Simulation summary

monoclinic NiP₂
functional: vdW-DF2
mean atomic volume: 16.6 Å^3/atom
experimental value: volume = 14.50 Å³/atom (diffraction)

corundum-type Mg4Ta2O9 (space group P-3c1)
functional: RPBE
highest phonon frequency as q → 0 including the nonanalytic term: 773 cm⁻¹

Ta (space group Im3̄m)
functional: LDA
c33: 303 GPa
c44: 72.7 GPa
c66: 72.7 GPa
experimental value: C44 = 82.5 GPa (bcc, 298 K)

ErVO₄ (erbium vanadium oxide) (space group I4₁/amd)
functional: LAK
bulk modulus B0: 150 GPa
experimental value: bulk modulus = 136 GPa (from Brillouin-scattering elastic constants)

wakefieldite (YVO₄), single point on the r2SCAN geometry
functional: B3LYP
calculated direct gap Eg^dir: 4.78 eV
experimental value: band gap = 3.7 eV (phosphor host, Eu activated)

rhombohedral TiF₃
functional: PET-OMATPES (a learned potential that was trained on r2SCAN), at its own relaxed structure and not DFT's
remark: in space group Pm-3m
mean atomic volume: 15.2 Å^3/atom
experimental value: volume = 14.53 Å³/atom (diffraction)

Magnéli phase W₁₀O₂₉
functional: revPBE+D3
remark: D3 may have made this false
length of lattice vector a: 12.137 Å
b-axis length: 3.802 Å
cell length c: 24.172 Å
unit-cell angle β: 93.41 °
experimental value: a = 12.08, b = 3.782, c = 23.62 Å (polycrystal, powder X-ray diffraction, on the paper's own axes)

zinc-blende GaAs (space group F-43m), on the r2SCAN+D4 structure
functional: r2SCAN
high-frequency relative permittivity: 11.4
experimental value: electronic permittivity = 10.89 (300 K)

rhodochrosite (MnCO₃) (space group R3̄c)
functional: r2SCAN
c33: 124 GPa
c44: 42.5 GPa
c66: 62.3 GPa
experimental value: C33 = 133 GPa (Brillouin scattering), C44 = 44.5 GPa (Brillouin scattering), C66 = 66 GPa (Brillouin scattering)

tetragonal TiBe₁₂
functional: PBE0
net magnetic moment μ: 0.00 μB/atom

Ti₃GeC₂ MAX phase
functional: optB88-vdW
length of lattice vector a: 3.099 Å
cell length c: 17.817 Å
experimental value: a = 3.07, c = 17.76 Å

Cs₂HgCl₄ (cesium mercury chloride) (space group Pnma)
functional: optB86b-vdW
c33: 15.7 GPa
c44: 1.3 GPa
c66: 2.1 GPa

hexagonal Ce₂O₃
functional: optB88-vdW
length of lattice vector a: 3.842 Å
cell length c: 6.027 Å
experimental value: a = 3.888, c = 6.069 Å (hexagonal La2O3 type)

YAlO3 (space group Pnma)
functional: LAK
isotropic shear modulus: 125 GPa
aggregate Young's modulus: 312 GPa
isotropic Poisson's ratio: 0.249
c11: 309 GPa
c12: 137 GPa
c13: 126 GPa

calcite-type NiCO₃
functional: HSE06
calculated direct gap Eg^dir: 5.41 eV

ZnBr2 (space group I41/acd)
functional: rVV10
length of lattice vector a: 11.230 Å
cell length c: 22.185 Å
experimental value: a = 11.434, c = 21.8 Å

FeB-type MnB
functional: HSEsol
net magnetic moment μ: 1.49 μB/atom
experimental value: saturation moment per atom = 0.97 μB (0 K)

Y₂Mo₄O₁₅ (yttrium molybdenum oxide) (space group P2₁/c)
functional: HSE06
calculated bandgap: 4.94 eV
experimental value: optical gap = 3.5 eV (roughly, from a Tauc plot for an indirect gap, at an unstated temperature, by diffuse reflectance, on a powder)

perovskite KMgF₃
functional: vdW-DF2
mean atomic volume: 13.4 Å^3/atom
experimental value: volume = 12.67 Å³/atom (diffraction)

normal spinel MgAl₂O₄
functional: HSE06
E_form: -3.10 eV per atom
experimental value: formation enthalpy = -553.1 kcal/mol (spinel, 298.15 K, equilibrium)

K₂O₂ (potassium oxide) (space group Cmce)
functional: optB88-vdW
E_form: -1.30 eV per atom
experimental value: formation enthalpy = -494.1 kJ/mol (298.15 K)

Ba3Zr2S7 (space group P42/mnm)
functional: HSE06
calculated direct gap Eg^dir: 1.70 eV
experimental value: band gap = 1.28 eV (single crystal, 295 K, photoluminescence peak)

AlB2-type TiB₂
functional: PET-OMat (a learned potential that was trained on PBE), at its own relaxed structure and not DFT's
E_form: -1.04 eV per atom
experimental value: formation enthalpy = -304.2 kJ/mol (298 K, nitrogen equilibrium measurements)

Mo₂S₃ (molybdenum sulfide) (space group P2₁/m)
functional: rVV10
length of lattice vector a: 6.192 Å
b-axis length: 3.243 Å
cell length c: 8.750 Å
unit-cell angle β: 102.44 °

CeRu4Sb12 (space group Im-3)
functional: PBE0
mean atomic volume: 23.4 Å^3/atom

Ba₂CuTeO₆ (space group C2/m)
functional: B3LYP
remark: it relaxed far from the starting structure
E_form: -1.89 eV per atom

zinc-blende InP (space group F-43m)
functional: revPBE
length of lattice vector a: 6.001 Å
experimental value: a = 5.87 Å (cubic, single crystal)

CaF2-type CoSi₂
functional: MS2
mean atomic volume: 12.6 Å^3/atom
experimental value: volume = 12.87 Å³/atom (diffraction)

A15 Nb₃Ir
functional: HSE06
mean atomic volume: 16.9 Å^3/atom
experimental value: volume = 16.89 Å³/atom (diffraction)

CsGdCdSe3 (space group Cmcm)
functional: HSE06+D3
calculated bandgap: 3.08 eV
experimental value: band gap = 2.54 eV (single crystal, (001) face)

perovskite RbMnF₃ (space group Pm3̄m)
functional: BLYP
length of lattice vector a: 4.340 Å
experimental value: a = 4.25 Å

ZrIrSn intermetallic (space group P6̄2c)
functional: rev-vdW-DF2
length of lattice vector a: 7.359 Å
cell length c: 7.349 Å
experimental value: a = 7.321, c = 7.322 Å (single crystal, single-crystal X-ray diffraction)